DFT results

According to DFT-PBE, ordered CdSe0.5Te0.5 (space group P3m1) has a lowest optical phonon at the zone centre (negative if imaginary) of 31.19 cm⁻¹.
According to r2SCAN+D3(BJ), Sn2SSe3 (space group P-3m1) (P-3m1 order with 12% unlike pairs) has a formation energy of -0.47 eV/atom.
According to DFT-PBE, AgAl2Ti (space group P4/mmm) has a lattice constant a of 4.119 Å, a lattice constant c of 3.834 Å, a density of 5.354 g/cm³, a mean distance to the nearest neighbour of 2.813 Å, a shortest distance from Ti to its first shell of neighbours of 2.813 Å and a longest distance from Ti to its first shell of neighbours of 2.912 Å.
According to LAK, AuAg (space group P63/mmc) (on the lattice of AuSn) has a density of states within about 0.2 eV of the Fermi level of 0.274 states/eV per atom and a mean Fermi velocity of 9.501 10⁵ m/s.
According to PET-OMat-S (machine-learned potential), tetragonal rutile vanadium dioxide (biaxially strained by -2.4% in the (110) plane) (remark: doubtful: it relaxed to a cell whose proportions differ from the given one's by over 8%) has a volume of 9.9 Å³/atom. Experimentally, unstrained VO2 (P42/mnm) has a volume of 9.77 Å³/atom (diffraction).
At the HSE06@PBE level, ordered Hf0.75Zr0.25Se2 (space group C2/m) (remark: doubtful: the step to a band edge, which was taken from another method's bands, may not hold here) shows a calculated smallest direct gap of 1.089 eV.
At the DFT-PBEsol level, ordered In0.2Ga0.6Al0.2P (space group R3m) (biaxially strained by +1.5% in the (0001) plane) (remark: doubtful) shows a static dielectric constant of 12.8.
According to PBE+D3(BJ), B4N3Sb (space group Imm2) has a density of states within about 0.2 eV of the Fermi level of 0.296 states/eV per atom.